[DFT-r2SCAN] TaMoSe4, Bi substituting for Ta in a sheet, 25% Bi: density of states within about 0.4 eV of the Fermi energy = 0.325 states/eV per atom
[DFT (LDA)] 3R-MoSe2 (R3m), sheet, 5 layers: average electron effective mass = 0.64 m₀
[DFT-PBE] polar corundum GaFeO₃ (remark: not the ground state): magnetization M = 1.0 μ_B/atom [experiment: GaFeO3 (orthorhombic Pc2_1n, Pna21): saturation moment per atom 0.09 μB (ceramic, 5 K, vibrating sample magnetometry)]
[DFT-HSE06] ordered Zr₀.₅Ti₀.₅O₂ (P2/c, no. 13), (0 0 1) slab, thickness t = 10.2 Å: calculated Eg = 3.9 eV [experiment: bulk Zr0.5Ti0.5O2 (alloy, Pbcn): band gap 3.65 eV (diffuse reflectance at room temperature)]
[DFT-r2SCAN] CdHgSTe (P3m1, no. 156), (112̄0) slab, thickness t = 8.7 Å: ionization potential (IP) = 5.6 eV
[MACE-MPA-0+D3(BJ) (machine-learned potential)] InGaSe2 (Cm) (remark: doubtful: it relaxed to a cell whose proportions differ from the given one's by over 8%): formation energy = -0.5 eV/atom
[PET-OMAD-S (machine-learned potential)] Nb₄CoSi (P4/mcc, no. 124), (1 0 1) slab, thickness t = 7.7 Å: surface formation energy = 2.4 J m⁻²
[r²SCAN+D3(BJ)] ordered WS₀.₅Se₁.₅ (P3m1, no. 156), neutral tungsten-site vacancy (V_{W}) (next to 6 Se), 24 atoms/cell: mean outward relaxation of the nearest neighbours around the defect = -0.015 Å, greatest distance moved by any host atom = 0.084 Å